Simulation summary

At the hybrid DFT (HSE06) level, Sr5Ta4O15 [P-3m1, No. 164] shows a calculated E_gap of 4.51 eV. In experiments on it, the band gap is 4.51 eV (powder, optical absorption).

At the DFT (r2SCAN) level, a 2D slab of Hf2VSnS8 [P2/m, No. 10] (1 layer) shows a maximum local spin moment of 1.077 Bohr magnetons.

At the DFT (PBEsol) level, a (11-20) film of PdNi (about 8 Å thick, with Ru for the outermost Pd) shows an avg. NN distance rNN of 2.409 Å, a vertical distance between the top and bottom atoms of 6.522 Å and a dNN between a substituted site and the rest of the film of 2.515 Å.

At the WC level, Sc3PdNi2 [P4/mmm, No. 123] shows a density of states N(E) averaged over approximately EF ± 0.2 eV of 0.619 states/eV per atom.

At the DFT (PBEsol) level, Fr2TlAlF6 [Fm-3m, No. 225] shows a formation enthalpy of -2.91 eV atom⁻¹.

According to rev-vdW-DF2, the (101) facet of Rh3Si [I4/mcm, No. 140] (4.3 Å film) (remark: doubtful: it includes the strain energy of another functional's geometry) has a specific surface energy of 2.28 J m⁻².

According to r²SCAN+D3(BJ), V5S8 [C2/m, No. 12] has a density of states N(E) averaged over approximately EF ± 0.4 eV of 0.428 states/eV per atom, a spin polarization near the Fermi level of 69.71 % and a maximum local spin moment of 1.929 Bohr magnetons. Measurements on it find an ordered moment of 1.5 μB (for V, neutron diffraction).

At the DFT (PBEsol) level, a Si_{Ga} center in La3Co7Ga2 [C2/m, No. 12] (1 in 6) shows a ΔE_sub of -0.86 eV.

According to DFT (PBEsol), a Sn_{Sb} center (next to 1 Al and 3 In) in ordered In0.5Al0.5As0.5Sb0.5 [R3m, No. 160] (1 in 8) has a ΔE_sub of 0.52 eV.

At the DFT (LDA) level, the (010) facet of FeNi5 [Cmmm, No. 65] (10.4 Å film) shows a work function of 4.65 eV.

At the DFT (r2SCAN) level, the (001) facet of Fr4RbBr5 [Immm, No. 71] (12.8 Å film) shows an ionisation energy of 5.61 eV.

According to DFT (r2SCAN), P substituting for N (site 2 of 3) in Nb3CN2 [P-6m2] (1 in 16) has a density of states N(E) averaged over approximately EF ± 0.4 eV of 0.406 states/eV per atom.